compound & space group & case & theory & result & experiment \\
\hline
CuGeAsS & No. 160 & (10-11) surface, terminated by As over Ge & r²SCAN & work function φ 5.58 eV & - \\
CdIn4As4S & R3m & (01-120) surface, ending in CdIn4As4S over CdIn4As4S, from the bulk band edges & r²SCAN+rVV10 & ionization potential 5.12 eV & - \\
ErCu2Si2 & I4/mmm & (101) surface, ending in Er over Cu and, on the other side, ending in Cu over Si & r²SCAN & surface energy γ̄ (mean of top and bottom surfaces) 1.82 J/m^2; directionally averaged mean tensile surface stress f 0.7 N/m & - \\
double perovskite Ca$_{2}$CoTeO$_{6}$ & - & (11-2) surface, terminated by 0.5 O (out of 2 O) over a half-occupied layer of CoTe, 1.5 O (out of 2 O) and O, from the bulk band edges & r²SCAN+U & E$_{vac}$ − E$_{CBM}$ 2.89 eV & - \\
Zn$_{3}$GaAlSe$_{6}$ & No. 146 & point defect H$_{\mathrm{i}}$, optimal growth conditions for forming the defect & r²SCAN with HSE06 band edges & formation energy E$_{f}$ of the defect with charge +1 for a Fermi level at the top of the valence band 0.38 eV; formation energy E$_{f}$ of the defect with charge -1 for a Fermi level at the top of the valence band 3.57 eV; formation energy E$_{f}$ of the defect with charge -2 for a Fermi level at the top of the valence band 6.86 eV; formation energy E$_{f}$ of the defect with charge -3 for a Fermi level at the top of the valence band 9.66 eV & - \\
Na3OCl & Pm-3m & Cl vacancy & r²SCAN with HSE06 band edges & zero-phonon line for hole capture in charge state 0 2.83 eV; structural relaxation energy after a defect of charge 0 captures a hole 1.06 eV; avg. phonon energy (h⁺ capture at q = 0) 35 meV; Huang–Rhys factor S (lower bound, hole capture, q = 0) 29.9; classical barrier ΔE$_{b}$ for non-radiative hole capture in the 0 charge state 0.75 eV; vertical emission energy for radiative hole capture by the 0 state 1.77 eV & - \\
InGaZnO$_{4}$ & No. 10 & (Al$_{\mathrm{Ga}}$–Zn$_{\mathrm{Ga}}$) defect complex, alloy with ordered site occupancy & PBE0 & (0/−) defect level above the top of the valence band 1.08 eV & - \\
Cu2O & Pn-3m & Zn on Cu's site next to a vacancy of O & HSE06 & pair binding energy (Fermi level at the valence band maximum, positive if bound) 0.24 eV; pair binding energy (Fermi level in the middle of the gap, positive if bound) 0.24 eV; pair binding energy (Fermi level at the conduction band minimum, positive if bound) 0.33 eV; pair binding energy (neutral pair from neutral constituents, positive if bound) 0.22 eV & - \\
Ba$_{3}$Fe$_{2}$WO$_{9}$ & No. 186 & (10-10) surface, terminated by BaO (out of Ba$_{2}$FeWO$_{2}$) over 2 O, BaFeWO (out of Ba$_{2}$FeWO$_{2}$) and 4 O, from the bulk band edges & HSE06 & ionization potential 5.22 eV & - \\
rutile-type PdF2 & P42/mnm & - & r²SCAN & formation energy from the elements -1.41 eV per atom & formation enthalpy = -495 kJ/mol (at 298 K, by solution calorimetry) \\
BaTeS$_{3}$ & No. 62 & point defect Vac$_{\mathrm{Te}}$ & r²SCAN+rVV10 with HSE06 band edges & zero-phonon line for hole capture in charge state -4 1.72 eV; structural relaxation energy after a defect of charge -4 captures a hole 0.36 eV; avg. phonon energy (h⁺ capture at q = -4) 20 meV; Huang–Rhys factor S (lower bound, hole capture, q = -4) 17.7; classical barrier ΔE$_{b}$ for non-radiative hole capture in the -4 charge state 1.30 eV; vertical emission energy for radiative hole capture by the -4 state 1.36 eV & - \\
ordered Ga$_{0.25}$Al$_{0.75}$N & No. 215 & (110) surface, terminated by Al$_{2}$N$_{2}$ over GaAlN$_{2}$, from the bulk band edges & HSE06 & E$_{vac}$ − E$_{CBM}$ 2.16 eV & - \\